First-principles data

Mn1 Rb2 Te2 (Ibam)
functional: PBE
net moment: 1.00 μB per atom

Al1 Fe1 La2 O6 (P4/mmm)
functional: PBE
net moment: 0.24 μB per atom

L12 FeNi3 (Pm-3m), uniaxial [001] strain of +0.5%
functional: optB88-vdW
net moment: 1.16 μB per atom
experiment: unstrained Fe0.25Ni0.75 (Pm-3m): saturation moment per atom = 1.22 μB (single crystal, 300 K, atomically ordered, volume magnetization)

Mn3AuZn2 (Cmmm)
functional: r2SCAN
net moment: 1.95 μB per atom

Fe2 Ni3 Pt3 (Pmmm)
functional: PBEsol
net moment: 1.17 μB per atom

cobalt(IV) oxide (CoO2), atomically thin sheet, +0.8% in-plane uniaxial strain perpendicular to the shortest lattice vector
functional: r2SCAN
net moment: 0.33 μB per atom

chromium monosilicide (CrSi) (P6_3/mmc), AFM stacking of FM (11-20) layers
functional: PBEsol
net moment: 0.00 μB per atom

La1 V1 Zn2 (P4/mmm)
functional: WC
remark: not the ground state
net moment: 0.44 μB per atom

Mn6 N2 Pt1 Ru1 (P4/mmm), biaxial ε_∥ = +2%, (110) plane
functional: PBE
remark: doubtful
net moment: 1.20 μB per atom

B2 Co1 Fe1 (P2_1/m)
functional: PBE
net moment: 0.27 μB per atom

Sr5CoSn3O12 (Cm)
functional: PBE+U
net moment: 0.14 μB per atom

Fe2CoPt2Ir3 (Pmm2), -3% biaxial strain in the (010) plane
functional: PBEsol
net moment: 0.89 μB per atom

Fe1 O6 Os1 Sr2 (I4/mmm)
functional: r2SCAN
net moment: 0.00 μB per atom

Ba1 Ni1 Se2 (R-3m), biaxial ε_∥ = -1%, (0001) plane
functional: PBEsol
net moment: 0.00 μB per atom

CrFeCoSi (F-43m), at 20 GPa
functional: PBE
net moment: 0.61 μB per atom
experiment: CrFeCoSi (alloy, Fm-3m) at ambient pressure: saturation moment per atom = 0.705 μB (saturation magnetization)

Cd1 Co1 O2 (Pmmm), 4.5 GPa
functional: PBEsol
net moment: 0.00 μB per atom